Computed values

HSE06 with spin-orbit coupling where it matters, over all directions predicts that AgNO₃ in R3̄c, No. 167 has an electron band mass of 1.80 mₑ.

r²SCAN gives CaAl₂SiN₄ in I4̄2m, No. 121 an electron band mass of 0.38 mₑ.

HSE06 with spin-orbit coupling where it matters, over all directions gives MgAl₂GeN₄ in I4̄2m, No. 121 an electron band mass of 0.42 mₑ.

r²SCAN, without spin-orbit coupling, over all directions predicts that Mg2ZnO3 in Immm has an electron band mass of 0.33 mₑ.

r²SCAN+rVV10 gives CaSc₂O₄ in Pnma, No. 62 an electron band mass of 1.04 mₑ.

HSE06 with spin-orbit coupling where it matters, over all directions predicts that ordered Mg₀.₈Zn₀.₂O in C2/m, No. 12 has an electron band mass of 0.35 mₑ.

r²SCAN, without spin-orbit coupling, over all directions predicts that Ag₂InGaO₄ in P3̄m1, No. 164 has an electron band mass of 0.33 mₑ.

HSE06 with spin-orbit coupling where it matters, over all directions gives GaGeO3 in P-31m an electron band mass of 0.30 mₑ.

r²SCAN+rVV10 gives Mg₃Al₁₄O₂₄ in Cm, No. 8 an electron band mass of 0.41 mₑ.

r²SCAN+rVV10, without spin-orbit coupling, over all directions gives AgMg₂InTe₄ in I4̄2m, No. 121 an electron band mass of 0.18 mₑ.

r²SCAN+rVV10 gives Ba₃Hf₂O₇ in I4/mmm, No. 139 an electron band mass of 0.93 mₑ.

HSE06 with spin-orbit coupling where it matters, over all directions predicts that CaMgSiO₄ olivine has an electron band mass of 0.47 mₑ.

r²SCAN gives MgZn₂S₃ in Cmc2₁, No. 36 an electron band mass of 0.24 mₑ.

r²SCAN+rVV10 gives RbCuThTe₃ in Cmcm, No. 63 an electron band mass of 0.80 mₑ.

r²SCAN+rVV10, without spin-orbit coupling, over all directions predicts that ScO₂ in C2/m, No. 12 has an electron band mass of 1.86 mₑ.

r²SCAN+rVV10, without spin-orbit coupling, over all directions predicts that InPS₄ in I4̄, No. 82 has an electron band mass of 0.85 mₑ.

HSE06 with spin-orbit coupling where it matters, over all directions gives Ba₄Nb₂WO₁₂ in R3m, No. 160 an electron band mass of 1.30 mₑ.

r²SCAN, without spin-orbit coupling, over all directions gives AgCuAl₂Te₄ in I4̄, No. 82 an electron band mass of 0.16 mₑ.

HSE06 with spin-orbit coupling where it matters, over all directions gives SrUO4 in R-3m an electron band mass of 6.97 mₑ.

r²SCAN gives CaGa₄O₇ in C2/c, No. 15 an electron band mass of 0.38 mₑ.

r²SCAN+rVV10 predicts that LuYO3 in Pnma has an electron band mass of 0.52 mₑ.

r²SCAN, over all directions predicts that HgGa₂Te₂ in R3̄m, No. 166 has an electron band mass of 0.25 mₑ.

HSE06 with spin-orbit coupling where it matters, over all directions predicts that MgSn₂O₅ in Cmcm, No. 63 has an electron band mass of 0.31 mₑ.

r²SCAN+rVV10 gives wurtzite InP an electron band mass of 0.09 mₑ. In the lab, InP (P63mc) shows an electron mass of 0.078 m_e (nanostructure, along c, magneto-photoluminescence up to 29 T).